Computed values

Within rSCAN, NaBeP (space group P-6m2, No. 187) is found to have a computed band gap of 1.06 eV. ordered Sr0.5Ca0.5F2 (space group I41/amd, No. 141) was studied in optB86b-vdW, where its computed smallest direct gap equals 6.947 eV. HfMoWC2 (space group R3m) was studied in LDA, where its density of states within about 0.2 eV of the Fermi level equals 0.676 states/eV per atom. Within HSE06, TaRh2Ga (space group I4/mmm, No. 139) is found to have a lowest optical phonon at the zone centre (negative if imaginary) of 125.1 cm⁻¹. TiPdNi2Ge2 (space group P4mm, No. 99) was studied in SCAN, where its density of states within about 0.2 eV of the Fermi level equals 1.016 states/eV per atom. Within r2SCAN, LuSbO4 (space group C2/m, No. 12) is found to have a mean distance from the Lu site to its 6 nearest neighbours of 2.233 Å. VNi2Ga3 (space group P4/mmm) was studied in SG4, where its computed band gap equals 0.00 eV. Within HSE06, WP4 (space group C2/c, No. 15) is found to have a formation energy of -0.31 eV/atom. BaMgAg2 (space group R-3m) was studied in r2SCAN (remark: without LO-TO splitting), where its highest zone-center phonon equals 230 cm-1. Within MACE-MPA-0 (machine-learned potential), CdSnPAs (space group R3m, No. 160) is found to have a volume of 27.9 Å³/atom. Within r2SCAN, Cs2LiOCl (space group P4/mmm) is found to have a density of 3.900 g/cm³, a mean distance to the nearest neighbour of 2.676 Å, a lattice constant a of 6.079 Å, a lattice constant c of 3.736 Å and a mean distance from the Cs site to its 2 nearest neighbours of 3.039 Å. Within HSE12s, kesterite-type Cu2ZnSnS4 (under uniaxial strain of +2% in the [001] direction) (remark: without LO-TO splitting) is found to have a highest zone-center phonon of 359 cm-1. In the lab, unstrained Cu2ZnSnS4 (I-4) shows a highest zone-centre phonon of 352 cm⁻¹ (single crystal, polarised Raman scattering). Within HSE03, CaAuC2 (space group Amm2, No. 38) (using the CaNiC2 cell parameters) is found to have a computed band gap of 0.00 eV. TaNb2Mo (space group Immm, No. 71) was studied in r2SCAN, where its density of states within about 0.2 eV of the Fermi level equals 0.911 states/eV per atom, its mean Fermi velocity equals 4.837 10⁵ m/s, its Drude plasma energy (mean over directions) equals 6.725 eV and its resistivity times mean free path, ρλ (mean over directions) equals 6.814 10⁻¹⁶ Ω m². Within LDA, Bi2STeCl2 (space group P3m1, No. 156) is found to have a volume of 28.5 Å³/atom. Within HSE12s, L12 CrNi3 (remark: doubtful: the cell isn't fully relaxed) is found to have a magnetic moment of 1.92 μB/atom. FeMnNi (space group I4mm) was studied in PBEsol+DMFT, where its computed band gap equals 0.00 eV. Within HSE06, FrGaTe2 (space group P63/mmc) is found to have a formation energy of -0.50 eV/atom. orthorhombic ZnSiN2 (space group Pna21, No. 33) (+1% biaxial strain parallel to (001), zero out-of-plane strain) was studied in r2SCAN+D3(BJ), where its computed band gap equals 3.77 eV. Y6Ge3Se2S (space group C2/m, No. 12) was studied in PET-OMAD-S (machine-learned potential), where its shear modulus (Hill average) equals 42.97 GPa, its Young's modulus (Hill average) equals 107.1 GPa, its highest zone-centre vibration of the computed cell equals 225.9 cm⁻¹, its energy of mixing from Y2GeSe and Y2GeS in the R-3m structure equals 4.072 meV/atom, its Poisson's ratio (Hill average) equals 0.246 and its longitudinal speed of sound in a polycrystal equals 4.801 km/s. Within AM05, zircon-type LuPO4 is found to have a computed smallest direct gap of 6.119 eV. Experimentally, it has a band gap of 8.27 eV (approximate). ZrWS3Te (space group P3m1, No. 156) was studied in optB88-vdW, where its density of states within about 0.2 eV of the Fermi level equals 0.493 states/eV per atom, its shear modulus (Hill average) equals 19.71 GPa, its Young's modulus (Hill average) equals 50.71 GPa, its elastic constant C11 equals 105.9 GPa, its elastic constant C12 equals 32.33 GPa and its elastic constant C13 equals 15.89 GPa. AlB5N6 (space group R3, No. 146) was studied in r2SCAN, where its elastic constant C33 equals 733.0 GPa, its elastic constant C44 equals 260.0 GPa, its Poisson's ratio (Hill average) equals 0.177, its Vickers hardness (empirical estimate) equals 42.36 GPa, its longitudinal speed of sound in a polycrystal equals 14.38 km/s and its transverse speed of sound in a polycrystal equals 9.006 km/s. Sr4SnS5 (space group I4/mmm, No. 139) was studied in PBEsol, where its computed band gap equals 0.63 eV. Within GFN1-xTB (tight binding), Si3C2 (space group Cm, No. 8) (biaxially strained by +0.8% in the (001) plane) is found to have a volume of 13.1 Å³/atom. Within r2SCAN, In2Ga2AsP2Sb (space group P2) (remark: without LO-TO splitting) is found to have a highest zone-center phonon of 312 cm-1. Within r2SCAN, Hf2ZrGa3 (space group Cmmm, No. 65) (biaxially strained by +1.5% in the (001) plane) is found to have a lattice constant a of 4.310 Å, a lattice constant b of 12.96 Å, a lattice constant c of 3.983 Å, a density of 9.812 g/cm³, a mean distance to the nearest neighbour of 2.921 Å and a shortest distance from Zr to its first shell of neighbours of 2.934 Å. Si6CSn3Ge2 (space group C2) was studied in PBEsol, where its formation energy equals 0.24 eV/atom. ScAlO3 (space group P21/m) (-1.5% biaxial strain in the (100) plane) was studied in r2SCAN, where its longest distance from O to its first shell of neighbours equals 2.165 Å and its strain normal to the (100) plane equals 1.534 %. AuSn2In (space group I-4m2, No. 119) (using the AuAg2In cell parameters) was studied in r2SCAN, where its resistivity times mean free path, ρλ (along c) equals 7.327 10⁻¹⁶ Ω m². Within v2-sregTM, In3NAs2 (space group P3m1, No. 156) (under uniaxial strain of -3% in the [0001] direction) is found to have a density of states within about 0.2 eV of the Fermi level of 0.104 states/eV per atom. Co2PdNi3As3 (space group Amm2, No. 38) was studied in AM05, where its density of states within about 0.4 eV of the Fermi level equals 0.476 states/eV per atom.